Al2NP (space group R3m); r2SCAN+D3(BJ); average volume per atom 14.8 Å^3/atom
Ag2In2Sb (space group P-3m1); MACE-MPA-0 (machine-learned potential); average volume per atom 25.1 Å^3/atom
WZ InP; DFT (r2SCAN); average volume per atom 25.7 Å^3/atom; vs experiment: InP (F-43m): volume = 25.03 Å³/atom (diffraction)
α-cristobalite GeO2 (space group P41212); OFR2; average volume per atom 14.0 Å^3/atom; vs experiment: GeO2 (P42/mnm): volume = 9.26 Å³/atom (diffraction)
Ba2MgO3 (space group Immm); MACE-MPA-0+D3(BJ) (machine-learned potential); average volume per atom 17.1 Å^3/atom
Pd8TeS (space group P-4); HSE12s; average volume per atom 15.9 Å^3/atom
NaRa2O6I (space group Fm-3m); TM; average volume per atom 15.1 Å^3/atom
Zn4SeTe3 (space group Amm2); DFT (r2SCAN); average volume per atom 27.1 Å^3/atom
CdIn2S2Se2 (space group C2); DFT (r2SCAN); average volume per atom 27.8 Å^3/atom
Mg2ScCu3 (space group P4/mmm); DFT (r2SCAN); average volume per atom 15.9 Å^3/atom
CuSiAsTe (space group R3m); DFT (r2SCAN); average volume per atom 23.4 Å^3/atom
CdSnS3 (space group R-3); r2SCAN+D3(BJ); average volume per atom 22.0 Å^3/atom